Simulation summary

[hybrid DFT (HSE06)] RbF₂ (space group I4/mmm), under uniaxial strain of +2% in the [100] direction: cell volume per atom = 19.8 Å3/atom
[PBE0] monoclinic Cu₂SiS₃ (space group Cc), under uniaxial strain of +2.4% in the [001] direction: cell volume per atom = 18.0 Å3/atom
[vdW-DF3-opt1] Hf₂PbAs₃ (space group P-4m2): cell volume per atom = 20.6 Å3/atom
[optB86b-vdW] NbIrSn (space group F-43m), +0.8% biaxial strain in the (001) plane: cell volume per atom = 20.0 Å3/atom
[MS2] CaZnSn (space group P63mc): cell volume per atom = 23.2 Å3/atom; vs lab value: volume = 23.86 Å³/atom (diffraction)
[hybrid DFT (HSE06)] Ni₂AuGa (space group P4/mmm), under biaxial strain of +1.2% in the (001) plane: cell volume per atom = 13.1 Å3/atom
[DFT (r2SCAN)] MgBeGe₂P₄ (space group I-4), under biaxial strain of +2% in the (110) plane: cell volume per atom = 20.3 Å3/atom
[hybrid DFT (HSE06)] Al5P3Sb2 (space group R3m): cell volume per atom = 23.8 Å3/atom
[DFT (LDA)] PtNi2Ge4 (space group R-3m): cell volume per atom = 14.9 Å3/atom
[PET-OMat-S (machine-learned potential)] PtAu2Cu (space group Cmmm): cell volume per atom = 16.0 Å3/atom
[SevenNet-0 (machine-learned potential)] BaAg3Sn (space group Fmm2) (remark: doubtful: it relaxed to a cell whose proportions differ from the given one's by over 8%): cell volume per atom = 26.7 Å3/atom
[PET-OMat-S (machine-learned potential)] LiNbO3-type NiPbO₃ (remark: doubtful: it relaxed to a cell whose proportions differ from the given one's by over 8%): cell volume per atom = 12.3 Å3/atom
[DFT-PBEsol] InGa2P3 (space group P63mc): cell volume per atom = 21.8 Å3/atom
[mBEEF] LuZnGa2 (space group P4/mmm): cell volume per atom = 17.8 Å3/atom
[SevenNet-0 (machine-learned potential)] Ta2Nb3VAsP5 (space group Cm): cell volume per atom = 16.0 Å3/atom
[DFT-PBEsol] ZnCdSb4 (space group Pc): cell volume per atom = 32.7 Å3/atom